PBE predicts that HfZr₂Ti₂N₅ [C2/m, monoclinic] has a formation enthalpy of -1.71 eV/atom. PET-OMat-S (machine-learned potential) gives TiMo₆ [C2/m, monoclinic] a formation enthalpy of -0.08 eV/atom. SevenNet-0 (machine-learned potential) gives TaPO [P2₁/c, monoclinic] a formation enthalpy of -1.42 eV/atom. Experimentally, ScF3 (Pm-3m) has a formation enthalpy of -1630 kJ/mol, or -4.22 eV/atom (298 K, thermochemical tables). PET-MAD-S 1.6 (machine-learned potential) gives rhombohedral scandium trifluoride [R3̄c, rhombohedral] a formation enthalpy of -4.28 eV/atom. SevenNet-0 (machine-learned potential) predicts that Pb₄HfNbTi₂O₁₂ [Amm2, orthorhombic] has a formation enthalpy of -2.32 eV/atom. PBEsol gives AlGa3F12 [Im-3m] a formation enthalpy of -2.80 eV/atom. rVV10 gives ThS₃ [P2₁/m, monoclinic] a formation enthalpy of -1.69 eV/atom. PET-OMAD-S (machine-learned potential) gives MoSeTe [P6₃mc, hexagonal] (remark: doubtful: it includes the strain energy of another functional's geometry) a formation enthalpy of -0.46 eV/atom. Experimentally, InSe (phase not stated) has a formation enthalpy of -28 kcal/mol (298 K). TPSS predicts that InSe [Pnnm] (remark: doubtful: it includes the strain energy of another functional's geometry) has a formation enthalpy of -0.49 eV/atom. SevenNet-0 (machine-learned potential) predicts that SrPbZrHfO₆ [I4̄, tetragonal] has a formation enthalpy of -2.94 eV/atom. r²SCAN predicts that ordered Sb₂Se₀.₅Te₂.₅ [P2/m, monoclinic] (remark: doubtful: it includes the strain energy of another functional's geometry) has a formation enthalpy of -0.14 eV/atom. Measurements on GaSe (phase not stated) find a formation enthalpy of -38 kcal/mol (298 K). PET-OMAD-S (machine-learned potential) gives β-gallium(II) selenide [P6₃/mmc, hexagonal] (remark: doubtful: it includes the strain energy of another functional's geometry) a formation enthalpy of -0.55 eV/atom. PBEsol gives ordered Cd₀.₅Zn₀.₅Te [R3m, rhombohedral] (remark: doubtful: it includes the strain energy of another functional's geometry) a formation enthalpy of -0.36 eV/atom. PBEsol predicts that Ba₂LaPO₆ [Fm3̄m, cubic] has a formation enthalpy of -2.86 eV/atom. PET-OMat-S+D3(BJ) (machine-learned potential) predicts that a 2D sheet of TlGa₃Ge₄Te₄ [Cm, monoclinic] (1-layer) has a formation enthalpy of -0.10 eV/atom. PBE gives ordered Hf₀.₅Zr₀.₅N [P4/mmm, tetragonal] a formation enthalpy of -1.76 eV/atom. r²SCAN gives PdSeS [Pca2₁, orthorhombic] (remark: doubtful: it includes the strain energy of another functional's geometry) a formation enthalpy of -0.32 eV/atom. PBE predicts that Co2PtNi9 [P-3m1] has a formation enthalpy of -0.01 eV/atom. PBEsol gives ordered Sc₀.₂₅Ga₀.₇₅N [Pm3̄m, cubic] a formation enthalpy of -0.58 eV/atom. PBE+D3(BJ) predicts that TaZrTe₂S₂ [P2/m, monoclinic] has a formation enthalpy of -0.97 eV/atom. PBEsol predicts that ordered Hf₀.₂₅Zr₀.₇₅N [Pm3̄m, cubic] has a formation enthalpy of -1.97 eV/atom. r²SCAN gives BaSrTi₂O₆ (BST 50/50) [Fm3̄m, cubic] a formation enthalpy of -3.42 eV/atom. PBE gives Ga₂Al₃P₃As₂ [R3m, rhombohedral] a formation enthalpy of -0.49 eV/atom. PBE gives AlNbO4 [Cmc21] (remark: doubtful: it includes the strain energy of another functional's geometry) a formation enthalpy of -2.54 eV/atom. PBE gives La₂PtAlSi₂ [Imm2, orthorhombic] a formation enthalpy of -0.90 eV/atom. PBEsol gives TiTaO₄ [Cmmm, orthorhombic] a formation enthalpy of -2.96 eV/atom. RPBE gives AgCoAl [I4mm, tetragonal] (remark: doubtful: it includes the strain energy of another functional's geometry) a formation enthalpy of -0.03 eV/atom. PBE+D3(BJ) gives Ag₂AlF₅ [P4/mmm, tetragonal] a formation enthalpy of -2.16 eV/atom. As measured, FeS (pyrrhotite) has a formation enthalpy of -23.9 kcal/mol (298 K, iron-rich). rev-vdW-DF2 predicts that FeS (ferrous sulfide) [P4/nmm, tetragonal] has a formation enthalpy of -0.62 eV/atom. PBEsol gives Hf₃TaNb₂N₆ [P3m1, trigonal] (remark: doubtful: it includes the strain energy of another functional's geometry) a formation enthalpy of -1.61 eV/atom. Experimentally, KO3Br (R3m) has a formation enthalpy of -360.2 kJ/mol (298 K). r²SCAN gives KO₃Br [R3m, rhombohedral] a formation enthalpy of -0.70 eV/atom. SCAN gives orthorhombic AIS (remark: doubtful: it includes the strain energy of another functional's geometry) a formation enthalpy of -0.55 eV/atom.